First-principles data

NaLaTi2O6 (Amm2, No. 38) | SevenNet-0+D3(BJ) (machine-learned potential) | cell volume per atom 11.7 Å³ per atom
Zr3Si3N8 (R3, No. 146) | PBEsol | cell volume per atom 11.7 Å³ per atom
LiBO2 (P21/c, No. 14) | PW91 | cell volume per atom 9.7 Å³ per atom [experimental value: volume 9.26 Å³/atom (diffraction)]
beta-GaN | r²SCAN | cell volume per atom 11.4 Å³ per atom [experimental value: GaN (P63mc): volume 11.52 Å³/atom (diffraction)]
InNbS2Se2 (Pm, No. 6), -0.75% uniaxial strain along [001] | rev-vdW-DF2 | cell volume per atom 24.0 Å³ per atom
Pt3SSe5 (P3m1, No. 156) | PBE+D3(BJ) | cell volume per atom 19.3 Å³ per atom
LiSbO2 (P3m1, No. 156) | r²SCAN+rVV10 (remark: doubtful: it relaxed to a cell whose proportions differ from the given one's by over 8%) | cell volume per atom 15.8 Å³ per atom
ZrFe6Ge6 (P6/mmm, No. 191) | MACE-MPA-0 (machine-learned potential) | cell volume per atom 13.8 Å³ per atom [experimental value: volume 13.59 Å³/atom (diffraction)]
MgAg4Sn (F-43m, No. 216) | MACE-MPA-0 (machine-learned potential) | cell volume per atom 20.5 Å³ per atom
TaCoCuAl (Pmm2, No. 25) | PBEsol | cell volume per atom 13.4 Å³ per atom
Au2Ni3Sn2 (C2/m, No. 12), +1.5% uniaxial strain along [001] | PBE | cell volume per atom 17.5 Å³ per atom
Cs2NaMnF6 (C2/m, No. 12) | PBE+U | cell volume per atom 18.3 Å³ per atom
10H-SiC (P3m1, No. 156) | PBEsol | cell volume per atom 10.3 Å³ per atom [experimental value: volume 10.34 Å³/atom (diffraction)]
YSeH (P-6m2, No. 187), -1.2% uniaxial strain along [11-20] | r²SCAN+rVV10 | cell volume per atom 16.4 Å³ per atom
Ti4NiP (P4/mcc, No. 124) | PBEsol | cell volume per atom 14.3 Å³ per atom
SnGe (P-3m1, No. 164) | LDA | cell volume per atom 27.7 Å³ per atom